Computed values

Formula & Symmetry & System & expt. & Theory & Remark & Result \\
\hline
calcium iridate (CaIrO3) & I4/mcm & - & - & SevenNet-l3i5 (machine-learned potential) & - & ΔE_f -1.6 eV per atom \\
pentaniobium trisilicide (Nb5Si3) & I4/mcm & - & volume 15.91 Å³/atom (diffraction) & CHGNet 0.3.0 (machine-learned potential) & - & atomic volume 16 Å3/atom \\
MoSi3C4 & Cm & under uniaxial strain of -2% in the [001] direction & - & PBE & doubtful: the average over energy may be far from the value at the Fermi level itself, and can even change the other way & electronic density of states near the Fermi level (within about 0.4 eV) 0.231 states/eV per atom \\
GaAl2P3 & Cmc21 & Cmc21 site ordering, fraction of unlike pairs = 44% & - & PBE & - & computed VBM–CBM gap 1.8 eV \\